Calculated properties

Compound	Symmetry	observed	Functional	Volume [Å³/atom]
Sm₂O₃	C2/m, monoclinic	volume 14.97 Å³/atom (diffraction)	rev-vdW-DF2	15.0